Calculations on scheelite SrWO4 (I41/a) (+3% uniaxial strain along [110], other dimensions held) with PET-OMat-S (machine-learned potential) yield an energy relative to the unstrained cell of 4.458 meV/atom and a uniaxial stress, positive in tension of 2.916 GPa.

With rMS-RPBEl, we obtain for ordered RbTe0.75Se0.25 (No. 6) (+3% biaxial strain parallel to (001), zero out-of-plane strain) a hole mass (harmonic mean over directions) of 0.823 m_e.

With PBEsol, we obtain for Y2Pt3PdZn2 (No. 156) a volume of 18.1 Å³/atom.

With SCAN, we obtain for BaSi7P10 (No. 1) a calculated smallest direct gap of 1.110 eV.

Calculations on BeCd2Se2Te (No. 156) with PBEsol+SOC yield an electron effective mass of 0.09 m_e.

With PBEsol, we obtain for Cr3Se4 (No. 2) ((001) plane strained biaxially by +1.5%) a density of states within about 0.4 eV of the Fermi level of 0.492 states/eV per atom, a largest spin moment on one atom of 2.711 μB, an energy relative to the unstrained cell of 2.555 meV/atom and a mean in-plane stress, positive in tension of 1.564 GPa. Measurements on unstrained Cr3Se4 (C2/m) find an ordered moment of 3 μB (for Cr, 4.2 K, Cr II site).

With r2SCAN, we obtain for B2 CoFe (No. 221) (+0.8% uniaxial deformation along [001]) a volume of 11.5 Å³/atom. When unstrained CoFe (Pm-3m) is measured, the volume is 11.66 Å³/atom (diffraction).

With r2SCAN, we obtain for δ′-Ti2N (I41/amd) (+2.4% uniaxial strain along [001]) a mean transverse strain of -0.387 %.

With HSEsol, we obtain for Sc3Al (No. 221) a calculated band gap of 0.00 eV.

With r²SCAN+D3(BJ), we obtain for C10H2CuF12O4 (P-1) (at 1 GPa) (remark: doubtful: two programs disagree under rVV10) a lattice constant a of 5.027 Å, a lattice constant b of 5.696 Å, a lattice constant c of 11.26 Å and a change in volume of -7.300 %. In the lab, C10H2CuF12O4 (P-1) shows a = 5.53, b = 6.038, c = 11.266 Å (248 K, X-ray diffraction, on the paper's own axes).

Calculations on ZnAs2 (No. 205) with r2SCAN yield a volume of 19.7 Å³/atom. In experiments on ZnAs2 (P21/c), the volume is 23.29 Å³/atom (diffraction).

With rVV10, we obtain for VSn2S6 (R-3) a volume of 21.8 Å³/atom.